First-principles data

tetragonal Sr$_{2}$ZnTe$_{2}$F$_{2}$ (space group P$\bar{4}$m2) by DFT (PBEsol) (remark: without LO-TO splitting) → maximum zone-center phonon frequency (no LO-TO splitting) 273 cm^-1
TiO2-II (space group Pbcn), -1.5% biaxial strain in the (001) plane, other dimensions held by r2SCAN meta-GGA (remark: without LO-TO splitting) → maximum zone-center phonon frequency (no LO-TO splitting) 853 cm^-1 [observed: unstrained TiO2 (rutile, P42/mnm): highest zone-centre phonon = 826 cm⁻¹ (Raman-active B2g mode)]
cubic BAs (space group F-43m), at 3 GPa by r2SCAN meta-GGA (remark: without LO-TO splitting) → maximum zone-center phonon frequency (no LO-TO splitting) 711 cm^-1 [observed: BAs (zinc blende, F-43m) at ambient pressure: highest zone-centre phonon = 698 cm⁻¹ (single crystal, 294 K, Raman spectroscopy)]
trigonal NbTaCN (space group P31m) by PET-OMat-S (machine-learned potential) (remark: without LO-TO splitting) → maximum zone-center phonon frequency (no LO-TO splitting) 776 cm^-1
cubic ordered In$_{0.75}$Ga$_{0.25}$N (space group P$\bar{4}$3m) by GFN1-xTB (tight binding) (remark: without LO-TO splitting) → maximum zone-center phonon frequency (no LO-TO splitting) 443 cm^-1
orthorhombic Ba$_{2}$SrY (space group Pmmm) by DFT (PBEsol) (remark: without LO-TO splitting) → maximum zone-center phonon frequency (no LO-TO splitting) 107 cm^-1
orthorhombic Pb$_{3}$Se$_{4}$ (space group Pbam) by PET-MAD-S 1.6 (machine-learned potential) (remark: without LO-TO splitting) → maximum zone-center phonon frequency (no LO-TO splitting) 169 cm^-1
Sn2Ge3S2Se3 (space group R3m), at 0.5 GPa by PET-MAD-S 1.6 (machine-learned potential) (remark: without LO-TO splitting) → maximum zone-center phonon frequency (no LO-TO splitting) 269 cm^-1
Cu10CoNi (space group I4/mmm) by r2SCAN meta-GGA (remark: without LO-TO splitting) → maximum zone-center phonon frequency (no LO-TO splitting) 262 cm^-1
tetragonal Ga$_{2}$SiS (space group I$\bar{4}$2d) by r2SCAN meta-GGA (remark: without LO-TO splitting) → maximum zone-center phonon frequency (no LO-TO splitting) 412 cm^-1
SnHg2ZnTe4 (space group P3m1) by PET-OMat-S+D3(BJ) (machine-learned potential) (remark: without LO-TO splitting) → maximum zone-center phonon frequency (no LO-TO splitting) 168 cm^-1
tetragonal K$_{2}$SeI$_{4}$ (space group I4/mmm) by PET-MAD-S 1.6+D3(BJ) (machine-learned potential) (remark: without LO-TO splitting) → maximum zone-center phonon frequency (no LO-TO splitting) 147 cm^-1
monoclinic silver difluoride (space group P2$_{1}$/c) by PET-OMat-S (machine-learned potential) (remark: without LO-TO splitting) → maximum zone-center phonon frequency (no LO-TO splitting) 437 cm^-1
InSiTe3 (space group P-31m) by HSE06+D3 (remark: without LO-TO splitting) → maximum zone-center phonon frequency (no LO-TO splitting) 500 cm^-1
monoclinic TaBiO$_{5}$ (space group C2/c) by r2SCAN meta-GGA (remark: without LO-TO splitting) → maximum zone-center phonon frequency (no LO-TO splitting) 912 cm^-1
B2 LaCd by HSE06 hybrid DFT (remark: without LO-TO splitting) → maximum zone-center phonon frequency (no LO-TO splitting) 98 cm^-1
tetragonal Cs$_{2}$TeCl$_{4}$I$_{2}$ (space group I4/mmm), at 3 GPa by DFT (PBEsol) (remark: without LO-TO splitting) → maximum zone-center phonon frequency (no LO-TO splitting) 277 cm^-1
tetragonal MnGaGe (space group P4/nmm) by r2SCAN meta-GGA (remark: without LO-TO splitting) → maximum zone-center phonon frequency (no LO-TO splitting) 256 cm^-1
monoclinic CdHgZn$_{2}$Se$_{4}$ (space group Cm), +2% uniaxial strain along [100], other dimensions held by r2SCAN meta-GGA (remark: without LO-TO splitting) → maximum zone-center phonon frequency (no LO-TO splitting) 202 cm^-1
tetragonal Cs$_{4}$TlI$_{4}$Cl (space group I4) by HSE06 hybrid DFT (remark: without LO-TO splitting) → maximum zone-center phonon frequency (no LO-TO splitting) 101 cm^-1
orthorhombic Sc$_{3}$Ru$_{2}$Ni (space group Cmmm) by PET-OMat-S (machine-learned potential) (remark: without LO-TO splitting) → maximum zone-center phonon frequency (no LO-TO splitting) 259 cm^-1
rhombohedral Li$_{4}$SrSb$_{2}$ (space group R$\bar{3}$m), +3% shear strain between [1-100] and [0001] by DFT (PBEsol) (remark: without LO-TO splitting) → maximum zone-center phonon frequency (no LO-TO splitting) 395 cm^-1
tetragonal BaFe$_{2}$C$_{2}$ (space group I4/mmm), +1.5% biaxial strain in the (001) plane by HSE06 hybrid DFT (remark: without LO-TO splitting) → maximum zone-center phonon frequency (no LO-TO splitting) 591 cm^-1
hexagonal Hf$_{5}$TiS$_{6}$ (space group P$\bar{6}$2m) by HSE06 hybrid DFT (remark: without LO-TO splitting) → maximum zone-center phonon frequency (no LO-TO splitting) 367 cm^-1
rhombohedral Ga$_{2}$Al$_{2}$P$_{3}$Sb (space group R3m) by r2SCAN meta-GGA (remark: without LO-TO splitting) → maximum zone-center phonon frequency (no LO-TO splitting) 455 cm^-1
monoclinic VSb$_{4}$ (space group C2/c) by PET-OMat-S (machine-learned potential) (remark: without LO-TO splitting) → maximum zone-center phonon frequency (no LO-TO splitting) 242 cm^-1
trigonal PtPd$_{2}$ (space group P$\bar{3}$m1) by r2SCAN meta-GGA (remark: without LO-TO splitting) → maximum zone-center phonon frequency (no LO-TO splitting) 198 cm^-1
cubic ScCo$_{2}$Al (space group Fm$\bar{3}$m) by HSE03 (remark: doubtful: the run may have ended in a false, metastable or unconverged electronic or spin state; without LO-TO splitting) → maximum zone-center phonon frequency (no LO-TO splitting) 337 cm^-1
tetragonal PdNi$_{2}$Al (space group P4/mmm), at 7.5 GPa by r2SCAN meta-GGA (remark: without LO-TO splitting) → maximum zone-center phonon frequency (no LO-TO splitting) 332 cm^-1
monoclinic tritin tetroxide (space group P2$_{1}$/c), +1% uniaxial strain along [001] by r²SCAN+rVV10 (remark: without LO-TO splitting) → maximum zone-center phonon frequency (no LO-TO splitting) 718 cm^-1 [observed: Sn3O4 (monoclinic, P21/c): highest zone-centre phonon = 700 cm⁻¹ (film, 295 K, Raman)]
orthorhombic CaSn$_{2}$Se$_{3}$ (space group Immm), +1.5% shear strain between [001] and [010] by r2SCAN meta-GGA (remark: doubtful: the cell may not be fully relaxed; without LO-TO splitting) → maximum zone-center phonon frequency (no LO-TO splitting) 186 cm^-1
monoclinic FrBr$_{2}$ (space group C2/m) by PET-MAD-S 1.6 (machine-learned potential) (remark: without LO-TO splitting) → maximum zone-center phonon frequency (no LO-TO splitting) 224 cm^-1